DFT results

1. Fe2(PO4)Cl (space group C2/c): r²SCAN+U average QTAIM charge of Fe 1.49 e, average QTAIM charge of P 3.89 e, average QTAIM charge of O -1.54 e, average QTAIM charge of Cl -0.71 e
2. FrLiZnSe₂ (space group I4̄m2): r²SCAN+rVV10 splitting of the top two valence bands 0.00 eV
3. carbon dioxide (space group P4₂/mnm): r²SCAN+rVV10 mean atomic volume 13 Å³ per atom [experimental value: CO2 (Pa-3): volume 14.82 Å³/atom (150 K, diffraction)]
4. Pb₇V₄O₈F₁₈ (space group P2₁/c): r²SCAN heat of formation -2.6 eV/atom
5. NaBaB₅O₉ (space group P2₁/c): r²SCAN effective mass of electrons along the crystallographic c axis 0.62 m₀, effective electron mass in the b direction 0.65 m₀, effective mass of electrons normal to the (100) plane 1.1 m₀
6. Gd₂PtBr₂ (space group R3̄m): r²SCAN+rVV10 closest Gd–Pt contact distance 2.86 Å, closest Gd–Br contact distance 2.97 Å
7. Pb(PF6)2 (space group P-4m2): r²SCAN+rVV10 computed smallest direct gap including spin–orbit coupling (SOC) 5.88 eV
8. SrHgPaBr₆ (space group P3̄1c): r²SCAN+rVV10 heat of formation -1.6 eV/atom
9. K₃MoO₄ (space group Pmn2₁): r²SCAN+U heat of formation -1.9 eV/atom
10. BaY2Te4 (space group Cmcm): HSE06 computed electronic band gap 1.1 eV
11. Ru(TeO₃)₂ (space group P2₁/c): r²SCAN magnitude of the spin contribution to the ruthenium magnetic moment in the presence of SOC 1.12 μ_B
12. La₆Ir₃O (space group Cmc2₁): r²SCAN shear modulus of elasticity 13.5 GPa, E 37.9 GPa, negative ratio of transverse to axial strain 0.40, crystal density 8.37 g/cc, bulk modulus 63.6 GPa, A^U 5.0
13. La₅Pb₃ (space group P6₃/mcm): r²SCAN heat of formation -0.7 eV/atom [experimental value: formation enthalpy -0.7458 eV/atom (direct isoperibol calorimetry)]
14. α-Sr₂Cu(BO₃)₂: r²SCAN bulk-to-shear modulus ratio 2.60, longitudinal speed of sound 5.47 km/s, shear-wave speed cs 2.76 km/s, mean sound speed 3.09 km/s, TD 399 K, minimum lattice thermal conductivity 1.1 W/(m·K)
15. Pr₄Mg₇Ge₆ (space group C2/m): r²SCAN Pr 5d PDOS at EF (states/eV/Pr atom) 1.14, Ge 4s PDOS at EF (states/eV/Ge atom) 0.016, Ge 4p PDOS at EF (states/eV/Ge atom) 0.21
16. Cu₂Ag₂Au₅ (space group C2/m): r²SCAN density of states at the Fermi energy 0.27 per eV per atom
17. Sc₃PdC₄ (space group Immm): r²SCAN volume-specific absorption cross-section σ_abs/V of a small sphere in H₂O (400–700 nm) 17 μm²/μm³, volume-specific absorption cross-section σ_abs/V of a small sphere in H₂O (700–1350 nm) 7.4 μm²/μm³
18. tetragonal potassium azide (space group I4/mcm): r²SCAN r2SCAN gap without SOC 4.67 eV
19. Rb₃Np₂ZrSe₆ (space group C2/m): r²SCAN+rVV10 mean atomic volume 30 Å³ per atom
20. NaCuCo2F8 (space group Cmmm): r²SCAN+U closest Cu–F contact distance 1.91 Å, closest Co–F contact distance 1.98 Å, closest Na–F contact distance 2.16 Å
21. YbSi₃ (space group I4/mmm): r²SCAN interband contribution to ε2 at 3 eV 22, interband contribution to ε2 at 5 eV 9.3
22. Ba₂AuIn₇ (space group P4̄m2): r²SCAN electric field gradient Vzz at Ba -2.71 ×10²¹ V/m², ηQ(Ba) 0.69, absolute value of the nuclear quadrupole coupling constant of barium 15.5 MHz, Ba NQR frequency ν_NQR (highest line) 8.33 MHz
23. Mg₂FeRuGe₂ (space group Ibam): r²SCAN C44 40.7 GPa, C55 47.7 GPa, C66 43.9 GPa
24. Sc₉In₃O₂ (space group P3̄m1): r²SCAN bulk modulus B 88 GPa